1. Sn2SiC (R3m): SCAN density of states within about 0.4 eV of the Fermi energy 0.177 states/eV per atom
2. monoclinic MgMnS2(010) surface (Cm), t_film = 7.3 Å: WC (remark: not the ground state) electron affinity 4.51 eV
3. YOI, substitutional N impurity at the O site (N(O)) in a sheet, 1 in every 8 substituted: PBEsol cell parameter a 3.895 Å, vertical height h between the lowest and highest atoms 6.081 Å, average of the 4 shortest interatomic distances from the doping site 2.196 Å, ΔA_atom/A_atom 0.136 %
4. Zr2InC MAX phase(10-10) surface, t_film = 11.5 Å: r2SCAN density of states within about 0.2 eV of the Fermi energy 0.530 states/eV per atom
5. CrZnTe2 (R-3m), (11-20) surface, 7.9 Å film: PBEsol (remark: not the ground state) surface energy 0.56 J/m2
6. cubic CaH2(110) surface (Fm-3m), t_film = 11.4 Å: SevenNet-0 (machine-learned potential) surface energy 0.59 J/m2
7. cinnabar HgTe (P3121), (10-10) surface, 10.4 Å film: PBE+D3(BJ) electron affinity 4.38 eV [expt.: HgTe (F-43m): electron affinity = 5.5 eV]
8. gamma-GaSe (R3m), two-dimensional (2D) nanosheet, number of layers: 2: MACE-MPA-0+D3(BJ) (machine-learned potential) cleaving energy 0.34 J/m2
9. Cu, (110) film, about 11 Å thick: r2SCAN work function Φ 4.37 eV
10. rhombohedral CdZnSnGeO6 (R3): r2SCAN (remark: doubtful: it includes the strain energy of another functional's geometry) formation enthalpy -1.66 eV per atom
11. Mg2Si2AsP3 (C2): PET-OMat-S (machine-learned potential) polycrystalline shear wave velocity 3.477 km/s, Debye temperature from elastic constants 413.4 K
12. cubic ordered K0.5Na0.5 (Pm-3m): PBE (remark: doubtful) mixing enthalpy (reference states: K and Na, both in space group Im-3m) -3.501 meV per atom
13. hafnon (HfSiO4): PBE volume 11.1 A^3/atom [expt.: volume = 10.73 Å³/atom (diffraction)]
14. In2ScGaO6 (R3): PW91 volume 12.0 A^3/atom
15. GaSb, (110) slab, approximately 13 Å thick: PBEsol calculated electronic band gap 0.37 eV
16. wurtzite MgSe(11-20) surface, t_film = 10.5 Å: PBEsol valence band maximum below the vacuum level 6.27 eV
17. WMoN2 (P3m1): PBEsol formation enthalpy -0.28 eV per atom
18. MoN (P63/mmc), W substituting for Mo (site 1 of 2), under -0.8% of biaxial strain in the (0001) plane, 1 in 16: r2SCAN density of states within about 0.4 eV of the Fermi energy 0.373 states/eV per atom
19. SbAs, (11-20) slab, thickness of about 10 Å, with substitution of the outermost Sb by Sn: LDA average nearest-neighbor distance ⟨dNN⟩ 2.725 Å, vertical height h between the lowest and highest atoms 7.889 Å, substituent–host NN distance in the slab 2.745 Å
20. tetragonal LaRuSi (P4/nmm), substitutional Sb impurity at the Si site (Sb(Si)), 1 in every 8 substituted: TPSS (remark: doubtful: it includes the strain energy of another functional's geometry) substitution energy E_sub 0.35 eV
21. B2 CoAl(110) surface, t_film = 8.0 Å: PBEsol average nearest-neighbor distance ⟨dNN⟩ 2.419 Å, film thickness (nucleus to nucleus) 6.207 Å, shortest interatomic distance 2.388 Å
22. Hf3SnSi2Ge2O16 (Pmm2): HSEsol calculated electronic band gap 3.20 eV
23. monoclinic Ge4SSeTe2 (Pm), two-dimensional (2D) nanosheet, 1 layer thick: rev-vdW-DF2 cleaving energy 0.50 J/m2
24. monoclinic ordered Bi2S1.5Te1.5 (C2/m), two-dimensional (2D) nanosheet, number of layers: 2: LDA electron affinity 5.25 eV
25. monoclinic BiSbTe3 (C2/m), two-dimensional (2D) nanosheet, 1 layer thick: PET-OMAD-S+D3(BJ) (machine-learned potential) formation enthalpy -0.03 eV per atom
26. tetragonal Zr3Ga2(100) surface (P4/mbm), t_film = 3.6 Å: PBE work function Φ 3.38 eV
27. monoclinic ordered Ge0.5Si2.5N4 (Pm), neutral vacancy on the N sublattice (V(N)) (site 5 of 8), vs. pure elements, 28 atoms/cell: PBE (remark: doubtful: it includes the strain energy of another functional's geometry) defect formation energy 5.46 eV
28. hexagonal HfWN2(11-20) surface (P-6m2), t_film = 8.8 Å: LDA (remark: doubtful: it includes the strain energy of another functional's geometry) surface energy 2.83 J/m2
29. HfZrO4 (P21/m), (010) surface, 7.2 Å film: LDA valence band maximum below the vacuum level 6.31 eV
30. hexagonal ordered AlSe0.5S0.5 (P-6m2), substitutional C impurity at the Al site (C(Al)) (next to 1 Al and 3 S), 1 in every 16 substituted: PBE+D3(BJ) cell parameter a 3.614 Å, lattice parameter c 15.73 Å, average of the 4 shortest interatomic distances from the doping site 2.000 Å, relative change in mean atomic volume -2.955 %
31. monoclinic Mg8ZnCdO10 (C2/m): revPBE (remark: doubtful: it includes the strain energy of another functional's geometry) E_mix (ref. Mg4ZnO5 and Mg4CdO5, both Immm) 2.044 meV per atom
32. monoclinic Pb2Bi2Te5(010) surface (Cm), t_film = 12.7 Å: PET-OMAD-S (machine-learned potential) surface energy 0.14 J/m2